- NbSn₂PtTe₇Se [Pm]: DFT (PBEsol) shortest center-to-vertex distance in the Sn coordination polyhedron 2.763 angstrom, longest center-to-vertex distance in the Sn coordination polyhedron 3.074 angstrom
- PtIrGeSi [Pm], -1.5% biaxial strain in the (010) plane: rev-vdW-DF2 V/N 15.4 Å³/atom
- Ni₂In₃ [P-3m1], +0.75% uniaxial strain parallel to [11-20]: SevenNet-0 (machine-learned potential) V/N 18.1 Å³/atom; vs expt.: unstrained Ni2In3 (P-3m1): volume 17.65 Å³/atom (diffraction)
- Ba₂BiTaO₆ [C2/m], +3% (010) biaxial strain: r2SCAN meta-GGA V/N 16.4 Å³/atom